Crystal, Space group, Case, Method, Remark, Result, expt.
Ca3LaY3Te8, R-3m, "neutral Te_Ca center, 30-atom cell, from the pure elements", r2SCAN+D3(BJ)-ATM, "doubtful: the cell, or its vacuum, may be too small for this result", E_form 3.19 eV, -
VPd3, P63/mmc, -, MEAM (force field), -, volume per atom 14.5 Å^3/atom, VPd3 (I4/mmm): volume 14.34 Å³/atom (diffraction)
Pt2Ag3, -, "film, in (110) orientation,, about 9 Å thick ({210} on the underlying cubic axes), with Li for the outermost Ag", PBEsol, -, average nearest-neighbor distance 2.684 angstrom; thickness d from the bottommost to the topmost atom 7.763 angstrom; nearest-neighbour separation between a substitutional atom and the host film 2.634 angstrom, -
body-centered cubic Na, -, "Ti_Na center, 1 in 32", PBEsol, -, electronic DOS in a window of about ±0.4 eV centered on the Fermi energy 0.581 states/eV per atom; spin polarization near EF 19.21 %; maximum local spin moment 2.474 μB, -
Zn7SSe6, Imm2, "neutral V_Zn center (site 4 of 4), 28-atom cell, from the pure elements", PBEsol, -, E_form 3.18 eV, -
Mn5Al, Cmmm, -, r²SCAN, doubtful, electronic DOS in a window of about ±0.4 eV centered on the Fermi energy 0.859 states/eV per atom; spin polarization near EF 14.62 %; maximum local spin moment 3.022 μB, -
CoRhPtAl4, C2/m, -, r2SCAN+rVV10, -, E_form -0.78 eV/atom, -
Sn3P4, R-3m, "neutral V_Sn center (6-fold site), 28-atom cell", PBEsol, -, electronic DOS in a window of about ±0.4 eV centered on the Fermi energy 0.426 states/eV per atom, -
V5Al3, I-4m2, "(100) surface, 5.5 Å film", r²SCAN, -, work function 4.55 eV, -
SrMgS2O8, R-3, "N_O center (3-fold site), 1 in 24", HSE06, -, energy of substitution 4.99 eV, -
Cd5Zn2Se7, R3m, -, PBEsol, -, G_Hill 17.65 GPa; Young's modulus E in the Hill approximation 47.77 GPa; c11 80.62 GPa; c12 40.82 GPa, -
ZrRhAs, F-43m, -, PET-MAD-S 1.6 (machine-learned potential), -, G_Hill 52.23 GPa; Young's modulus E in the Hill approximation 140.1 GPa; c11 194.1 GPa; c12 123.3 GPa; c44 67.79 GPa; ν (Hill average) 0.341, -
La2CrAl3, P63/mmc, "(10-10) surface, 4.9 Å film", r2SCAN+rVV10, -, electronic DOS in a window of about ±0.2 eV centered on the Fermi energy 0.713 states/eV per atom; spin polarization near EF 6.48 %; maximum local spin moment 3.718 μB, -
Nb2Ru, P-3m1, -, r²SCAN, -, lattice parameter along the a axis 4.527 angstrom; c lattice constant 5.531 angstrom, -
Na7LiO8, C2/m, -, PBEsol, doubtful, directionally averaged hole effective mass (harmonic mean) 2.159 m_e, -
Pd5Au7, C2/m, -, EAM (force field), -, G_Hill 35.14 GPa; Young's modulus E in the Hill approximation 98.79 GPa; ν (Hill average) 0.406; longitudinal acoustic velocity (polycrystalline average) 3.666 km s⁻¹; aggregate shear-wave velocity VS 1.461 km s⁻¹; ΘD (elastic) 195.3 K, -